Simulation summary

When Ti2Nb3N5 (space group No. 166) is calculated with DFT (PBEsol), the electronic density of states near the Fermi level (within about 0.2 eV) is 0.447 states/eV per atom.
We ran DFT (PBE) on Nb4ZnPbC2 (space group No. 187) and found that its electronic density of states near the Fermi level (within about 0.2 eV) is 0.498 states/eV per atom.
When Ga2B2N3P (space group No. 25) (P = 8 GPa) is calculated with DFT-LDA, the electronic density of states near the Fermi level (within about 0.2 eV) is 0.190 states/eV per atom.
When lanthanum disilicide (space group No. 139) is calculated with SCAN, the electronic density of states near the Fermi level (within about 0.2 eV) is 0.381 states/eV per atom and the average band velocity magnitude at E_F is 7.716 10⁵ m/s.
We ran TPSS on Hg2CrO4 (space group I4/mmm) and found that its electronic density of states near the Fermi level (within about 0.2 eV) is 0.306 states/eV per atom, its spin polarisation of the electronic states near the Fermi level is 29.08 % and its largest local spin magnetic moment μ_spin is 1.166 Bohr magnetons.
When TaSnPtS6 (space group No. 156) (P = 2 GPa) is calculated with rev-vdW-DF2, the electronic density of states near the Fermi level (within about 0.2 eV) is 0.232 states/eV per atom.
When CuZnO2 (space group P4mm) is calculated with rev-vdW-DF2, the electronic density of states near the Fermi level (within about 0.2 eV) is 0.216 states/eV per atom and the average band velocity magnitude at E_F is 5.493 10⁵ m/s.
When MoNi3Ge2Si2 (space group No. 6) is calculated with DFT (PBE), the electronic density of states near the Fermi level (within about 0.2 eV) is 0.482 states/eV per atom.
We ran DFT (r2SCAN) on W (space group Im-3m) and found that its electronic density of states near the Fermi level (within about 0.2 eV) is 0.388 states/eV per atom, its average band velocity magnitude at E_F is 8.538 10⁵ m/s, its modulus of rigidity (Hill average) is 159.2 GPa, its polycrystalline Young's modulus (Hill) is 409.6 GPa, its C11 is 547.6 GPa and its C12 is 206.2 GPa. In the lab, it shows a shear modulus of 148 GPa (approximate, sample dependent), a Young's modulus of 407 GPa (bcc, 293 K), a C11 of 501 GPa (bcc, single crystal, 298 K) and a C12 of 204.4 GPa (single crystal, 300 K).
We ran DFT-LDA on Nb2O3Se (space group No. 156) and found that its electronic density of states near the Fermi level (within about 0.2 eV) is 1.012 states/eV per atom.
We ran DFT (PBEsol) on AlPd6Au (space group No. 123) (lattice fixed to that of MgPd6Au) and found that its electronic density of states near the Fermi level (within about 0.2 eV) is 0.958 states/eV per atom.
When Zr2NTe (space group No. 25) (under biaxial strain of +1.5% in the (100) plane) is calculated with DFT (PBE), the electronic density of states near the Fermi level (within about 0.2 eV) is 0.646 states/eV per atom, the ΔE vs. the undeformed cell is 6.588 meV per atom and the average in-plane normal stress (+ tensile, − compressive) is 3.751 GPa.
When LaNi2SnGe (space group No. 107) is calculated with DFT (r2SCAN), the electronic density of states near the Fermi level (within about 0.2 eV) is 0.734 states/eV per atom.
We ran vdW-DF-C09 on AlZrN2 (space group P-3m1) (on the lattice of AlMoN2) and found that its electronic density of states near the Fermi level (within about 0.2 eV) is 0.206 states/eV per atom and its average band velocity magnitude at E_F is 7.949 10⁵ m/s.
When ordered GaP0.5Sb0.5 (space group No. 160) (lattice fixed to that of In2PSb) is calculated with DFT (PBEsol), the electronic density of states near the Fermi level (within about 0.2 eV) is 0.085 states/eV per atom.
We ran DFT (r2SCAN) on CuIn (space group No. 123) (input structure: Cmmm, No. 65) and found that its electronic density of states near the Fermi level (within about 0.2 eV) is 0.345 states/eV per atom and its structural energy difference relative to the P4/mmm form is -0.12 meV per atom.
We ran DFT (PBE) on Si2GeSn (space group P3m1) (+3% uniaxial strain along [11-20]) and found that its electronic density of states near the Fermi level (within about 0.2 eV) is 0.064 states/eV per atom.
We ran DFT (PBEsol) on L12 FePd3 (under biaxial strain of +0.8% in the (110) plane) and found that its electronic density of states near the Fermi level (within about 0.2 eV) is 0.944 states/eV per atom, its average band velocity magnitude at E_F is 2.916 10⁵ m/s, its spin polarisation of the electronic states near the Fermi level is -47.71 %, its largest local spin magnetic moment μ_spin is 3.257 Bohr magnetons, its ΔE vs. the undeformed cell is 1.865 meV per atom and its average in-plane normal stress (+ tensile, − compressive) is 2.739 GPa. In the lab, unstrained FePd3 (ordered AuCu3 type, Pm-3m) shows an ordered moment of 2.73 μB (for Fe).
When Nb2PbS (space group No. 44) is calculated with revTPSS, the electronic density of states near the Fermi level (within about 0.2 eV) is 0.701 states/eV per atom and the average band velocity magnitude at E_F is 2.751 10⁵ m/s.
When ZrCoH3 (space group Cmcm) (spins ferromagnetic) is calculated with DFT (PBE), the electronic density of states near the Fermi level (within about 0.2 eV) is 0.407 states/eV per atom, the spin polarisation of the electronic states near the Fermi level is 5.58 % and the largest local spin magnetic moment μ_spin is 0.509 Bohr magnetons.
We ran DFT (r2SCAN) on silver (P = 7.5 GPa) and found that its electronic density of states near the Fermi level (within about 0.2 eV) is 0.246 states/eV per atom, its average band velocity magnitude at E_F is 15.02 10⁵ m/s, its Drude plasma energy ħω_p averaged over directions is 9.578 eV and its ρ × λ (directional average) is 8.194 10⁻¹⁶ Ω m². Measurements on Ag (Fm-3m) at ambient pressure find a plasma energy of 9 eV (approximate, Drude plasma energy).
We ran WC on an isolated sheet of NbWTe4 and found that its electronic density of states near the Fermi level (within about 0.2 eV) is 0.668 states/eV per atom.
We ran DFT (PBE) on PbSiCSn (space group No. 156) (remark: doubtful) and found that its electronic density of states near the Fermi level (within about 0.2 eV) is 0.310 states/eV per atom.
We ran DFT (r2SCAN) on hcp copper (space group No. 194) and found that its electronic density of states near the Fermi level (within about 0.2 eV) is 0.310 states/eV per atom and its average band velocity magnitude at E_F is 10.09 10⁵ m/s.